Benchmark for CdPtF6 (R-3)

Volume. Calculations give 13.28 Å³/atom with r²SCAN+rVV10, 14.85 Å³/atom with HSE06, 14.13 Å³/atom with PET-OMat-S+D3(BJ) (machine-learned potential), 13.97 Å³/atom with PET-OMAD-S (machine-learned potential), 14.96 Å³/atom with SevenNet-l3i5 (machine-learned potential), 14.94 Å³/atom with PET-OMat-S (machine-learned potential), 12.07 Å³/atom with LDA, 13.86 Å³/atom with PBEsol, 15.04 Å³/atom with PBE, 13.79 Å³/atom with r2SCAN and 14.95 Å³/atom with PW91. Experiment gives 13.82 Å³/atom (diffraction).

Lattice constant c. Calculations give 14.64 Å with PBE, 14.54 Å with PBEsol and 14.66 Å with r2SCAN. Measurements give 14.603 Å (single crystal, X-ray diffraction), 14.623 Å (diffraction) and 14.62 Å (LiSbF6 type, powder).

Lattice constant a. Calculations give 5.307 Å with PBE, 5.105 Å with r2SCAN and 5.124 Å with PBEsol. Experiment gives 5.116 Å (single crystal, X-ray diffraction).